The (001) surface of KFeCl4 (P21/c) (9.7 Å film) was studied in r²SCAN+rVV10 (remark: doubtful: it includes the strain energy of another functional's geometry), where its surface formation energy equals 0.12 J/m^2.

Within HSEsol, Nb₂CSe₂ (P-3m1) is found to have a near-Fermi-level density of states (DOS, window half-width ≈ 0.2 eV) of 0.175 states/eV per atom.

the (10-10) Hf₃C₂N surface (P-3m1) (8.4 Å thick) was studied in vdW-DF3-opt2 (remark: doubtful: it includes the strain energy of another functional's geometry), where its surface formation energy equals 4.24 J/m^2.

Within r2SCAN, Ru₂CaSr₃O₉ (P2₁/c) (remark: not the ground state) is found to have a maximum local spin moment of 1.693 μ_B. In the lab, Ru2CaSr3O9 (P21/c) shows an ordered moment of 1.77 μB (for Ru, 1.5 K, neutron powder diffraction).

the (100) CuNi₂Hf surface (I4/mmm) (7.5 Å thick) was studied in HISS+SOC, where its WF equals 4.04 eV.

Within PET-OMat-S (machine-learned potential), Zn₃PdY₃Si₂ (P-62m) is found to have a ΔE_f of -0.71 eV per atom.

Within HSE06, the (010) HT-PtTiGe surface (7.7 Å thick) (remark: doubtful: it includes the strain energy of another functional's geometry) is found to have a surface formation energy of 2.12 J/m^2.

Within optPBE-vdW, the (10-10) Zn₂Sc₂O₅ surface (P-3m1) (11.0 Å thick) (remark: doubtful: it includes the strain energy of another functional's geometry) is found to have a surface formation energy of 1.34 J/m^2.

Within MACE-MPA-0 (machine-learned potential), a neutral Mg vacancy in MgCrGaS4 (Imma) (28-atom cell, from the pure elements) is found to have a defect formation energy of 3.38 eV.

the (010) ordered Cd₀.₈Zn₀.₂S surface (Imm2) (10.2 Å thick) was studied in PBEsol+D3(BJ) (remark: doubtful: it includes the strain energy of another functional's geometry), where its surface formation energy equals 0.74 J/m^2.

A neutral Sb-on-As antisite (site 3 of 3) in Ga7As5Sb2 (Imm2) (28-atom cell, from the pure elements) was studied in HSE06 (remark: doubtful: it includes the strain energy of another functional's geometry), where its defect formation energy equals 0.54 eV.

A neutral germanium-on-silver antisite defect in HgCuAgGeTe₄ (I-4) (32-atom host supercell) was studied in r²SCAN+SOC, where its calculated energy separation between the highest filled and lowest empty states equals 0.000 eV.